Formula	Space group	System	experiment	Theory	Remark	Highest zone-center phonon frequency [cm⁻¹]
CaCdZnO3	P3m1, no. 156	-	-	SevenNet-l3i5 (machine-learned potential)	without LO-TO splitting	513
VRuSi	P31m	-	-	PET-OMat-S (machine-learned potential)	doubtful; without LO-TO splitting	473
graphite (carbon)	P63/mmc, no. 194	under biaxial strain of +0.5% in the (0001) plane	unstrained C (hexagonal graphite, P63/mmc): highest zone-centre phonon 1588 cm⁻¹ (infrared spectroscopy)	LDA	without LO-TO splitting	1582
wurtzite cadmium selenide	-	under biaxial strain of -0.8% in the (0001) plane	-	bond-order (force field)	without LO-TO splitting	232
GaB3N2P2	Imm2, no. 44	under biaxial strain of -0.8% in the (010) plane	-	MACE-MPA-0+D3(BJ) (machine-learned potential)	doubtful: it relaxed to a cell whose proportions differ from the given one's by over 8%; without LO-TO splitting	1120
SnMoS4	P-6m2, no. 187	uniaxially strained by +1.5% along [0001]	-	LDA	without LO-TO splitting	431
CdSnS2	R-3m, no. 166	-	-	PBEsol	without LO-TO splitting	239
ordered TlCl0.5Br0.5	P4mm, no. 99	-	-	PET-MAD-S 1.6 (machine-learned potential)	without LO-TO splitting	156